tetragonal Ir-Cu compound IrCu2 [I4/mmm], ε_biax = -1.5% in the (110) plane, all other strains zero
functional: PBE
calculated band gap: 0.0 eV

B2 ScRu [Pm-3m]
functional: PBE
volume: 17 Å³ per atom
observed: volume = 16.43 Å³/atom (diffraction)